Calculated properties

- YTiPt6 in P4/mmm: PBEsol bulk modulus K 226 GPa
- C10H16N4O4 in P21/c, at 3 GPa: r²SCAN+D3(BJ) maximum first-shell N–neighbour separation r_max 1.154 Å, relative volume change -11.06 %
- NpBi in Fm-3m: r2SCAN magnetic moment 1.99 μB/atom
- Co in R-3m: PBEsol+DMFT long-time d-shell moment in the paramagnet (maximum over sites) 0.665 μB, largest unscreened (instantaneous) d-shell local moment 1.592 μB, quasiparticle mass enhancement 1/Z 2.010
- C4H4I2ZnN2 in Imma, at 3 GPa: rVV10 orientationally averaged effective hole mass (harmonic average) 0.492 m_0
- Ba2Au6SiGe in P4mm, at 8 GPa: PBEsol volume 20.5 Å3/atom
- Ga2STe2 in C2/m: r²SCAN+D3(BJ) enthalpy of formation -0.50 eV/atom
- Ag in Im-3m, +1.2% uniaxial strain along [001]: r2SCAN volume 17.4 Å3/atom [experiment: unstrained Ag (Fm-3m): volume = 17.05 Å³/atom (293 K, diffraction)]
- Pt3Cu4 in R3m, at 1.5 GPa: PET-OMAD-S (machine-learned potential) volume 13.1 Å3/atom
- HfCr3N2 in P4mm: optB86b-vdW (remark: doubtful: it includes the strain energy of another functional's geometry) enthalpy of formation -0.79 eV/atom
- Hf2Zr2CN3 in P3m1, +1.5% biaxial strain in the (0001) plane: PBEsol volume 12.1 Å3/atom
- C5H4N2O3Se2 in P-1, at 2 GPa: DD-RSH-CAM calculated bandgap energy 3.97 eV
- cubic ZnO2, -3% uniaxial strain along [111]: HSE06 calculated bandgap energy 4.47 eV [experiment: ZnO2 (Pa-3): band gap = 4.6 eV (nanostructure, optical absorption)]
- TiRh2Al5 in Cm: TM (remark: doubtful: it includes the strain energy of another functional's geometry) enthalpy of formation -0.51 eV/atom
- Hf5TaVC3 in P3m1, at 3 GPa: WC magnetic moment 0.11 μB/atom
- KSbF4 in C2: DSH calculated bandgap energy 8.03 eV
- ordered Zr0.5Ti0.5S2 in P2/m, -1.5% biaxial strain in the (100) plane: M08-SO calculated smallest direct gap 3.487 eV
- TaAs in Fm-3m: PBEsol density of states N(E) averaged over approximately E_F ± 0.2 eV 0.754 states/eV per atom, avg. Fermi velocity v_F 6.272 10⁵ m/s, shear modulus (VRH average) 47.28 GPa, E_VRH 129.8 GPa, C11 402.1 GPa, C12 53.52 GPa
- LiGe2As3 in Imm2: r²SCAN+SOC volume 23.0 Å3/atom
- Mg2Cd3InCu2 in C222, on the lattice of Mg2Cd3AgCu2: HSE06 calculated bandgap energy 0.00 eV
- CuGa2PS2 in I-4m2: TM enthalpy of formation -0.48 eV/atom
- ordered Cs0.4Na0.6Br in C2/m: HSE06 calculated smallest direct gap 5.042 eV
- beta-Cr2N in P-31m, +2% uniaxial strain along [1-100]: PBEsol density of states N(E) averaged over approximately E_F ± 0.2 eV 1.015 states/eV per atom, energy difference ΔE with respect to the unstrained lattice 3.879 meV per atom, uniaxial stress (tension positive) 7.056 GPa
- AgBiSb2Te4 in Cmmm: r2SCAN density of states N(E) averaged over approximately E_F ± 0.4 eV 0.427 states/eV per atom